{"formula": "RuPb2", "sg": "I4/mcm, tetragonal", "xc": "BLYP", "volume per atom [Å³/atom]": 24.7}
{"formula": "Ta8Nb5", "sg": "P-1, triclinic", "xc": "MACE-MPA-0 (machine-learned potential)", "volume per atom [Å³/atom]": 18.3}
{"formula": "Ba4Zn2N2SbAs", "sg": "Pm, monoclinic", "xc": "r²SCAN", "volume per atom [Å³/atom]": 27.5}
{"formula": "Pb3ZnSTe2Se", "sg": "Pm", "xc": "HSE", "volume per atom [Å³/atom]": 31.3}
{"formula": "LaY3Sb3Bi", "sg": "Immm, orthorhombic", "xc": "MACE-MPA-0 (machine-learned potential)", "volume per atom [Å³/atom]": 31.8}
{"formula": "Ba2Ag4SnAs3", "sg": "P-4m2, tetragonal", "xc": "GGA-PBEsol", "volume per atom [Å³/atom]": 23.3}
{"formula": "BaSrBi", "sg": "P4/nmm, tetragonal", "xc": "vdW-DF2", "volume per atom [Å³/atom]": 45.5}
{"formula": "CsKCd2Sb2", "sg": "C2/m, monoclinic", "xc": "PET-MAD-S 1.6 (machine-learned potential)", "volume per atom [Å³/atom]": 37.6}
{"formula": "Ta4NbMo2", "sg": "Cmmm", "xc": "r²SCAN", "volume per atom [Å³/atom]": 17.8}
{"formula": "Zr5Pt", "sg": "Cmmm", "xc": "GGA-PBEsol", "volume per atom [Å³/atom]": 20.5}
{"formula": "AgInS2O8", "sg": "C2/m, monoclinic", "xc": "MACE-MPA-0 (machine-learned potential)", "volume per atom [Å³/atom]": 14.7}
{"formula": "ZnHg2Te3", "sg": "Cmc21, orthorhombic", "xc": "GGA-PBEsol", "volume per atom [Å³/atom]": 32.2}
{"formula": "Sn2Sb3O10", "sg": "C2/m, monoclinic", "xc": "SevenNet-l3i5 (machine-learned potential)", "volume per atom [Å³/atom]": 13.9}
{"formula": "Ti2V2Cu", "sg": "Fmmm, orthorhombic", "xc": "r²SCAN", "volume per atom [Å³/atom]": 14.3}
{"formula": "ScMn2Ga4", "sg": "I4/mmm", "xc": "GGA-PBEsol", "volume per atom [Å³/atom]": 14.6}
{"formula": "Zn2Ga2Al3", "sg": "C2/m, monoclinic", "xc": "r²SCAN", "volume per atom [Å³/atom]": 15.9}
{"formula": "AgBr3", "sg": "R-3m, rhombohedral", "xc": "HSE", "volume per atom [Å³/atom]": 32.7}
{"formula": "NpOSe", "sg": "P4/nmm, tetragonal", "xc": "SevenNet-0 (machine-learned potential)", "volume per atom [Å³/atom]": 17.7, "experiment": "volume 17.31 Å³/atom (100 K, diffraction)"}
{"formula": "Ba2HfS2Se2", "sg": "I4/mmm, tetragonal", "xc": "GGA-PBEsol", "volume per atom [Å³/atom]": 27.8}
{"formula": "Ta6W5Co", "sg": "Immm, orthorhombic", "xc": "GGA-PBEsol", "volume per atom [Å³/atom]": 16.1}
{"formula": "Pd5SnAs2", "sg": "Immm", "xc": "HSE", "volume per atom [Å³/atom]": 16.8}
{"formula": "Ba2Al3GaO8", "sg": "P3", "xc": "SOGGA11", "volume per atom [Å³/atom]": 16.0}
{"formula": "Pd5Ag2Cu2Sn3", "sg": "Imm2, orthorhombic", "xc": "GGA-PBEsol", "volume per atom [Å³/atom]": 15.9}
{"formula": "Y4RuCu3", "sg": "P4/mmm, tetragonal", "xc": "GGA-PBEsol", "volume per atom [Å³/atom]": 19.8}
{"formula": "Zr6SnGeSi2", "sg": "Amm2, orthorhombic", "xc": "GGA-PBEsol", "volume per atom [Å³/atom]": 19.4}
{"formula": "MgYNi2Ga2", "sg": "P-3m1, trigonal", "xc": "r²SCAN", "volume per atom [Å³/atom]": 16.5}
{"formula": "AgGe2AsP2", "sg": "Cc, monoclinic", "xc": "GGA-PBEsol", "volume per atom [Å³/atom]": 21.7}
{"formula": "V2In", "sg": "I4/mmm, tetragonal", "xc": "r²SCAN", "volume per atom [Å³/atom]": 15.9}
{"formula": "Mn2CoGe", "sg": "F-43m", "xc": "PET-OMat-S (machine-learned potential)", "volume per atom [Å³/atom]": 11.8}
{"formula": "GdAgGe", "sg": "P-62m, hexagonal", "xc": "r²SCAN", "volume per atom [Å³/atom]": 21.1, "experiment": "volume 20.92 Å³/atom (diffraction)"}
{"formula": "CuInSeS", "sg": "Cc, monoclinic", "xc": "r²SCAN", "volume per atom [Å³/atom]": 22.8}
{"formula": "Ti6InSb2", "sg": "P-62m, hexagonal", "xc": "MACE-MPA-0 (machine-learned potential)", "volume per atom [Å³/atom]": 18.9}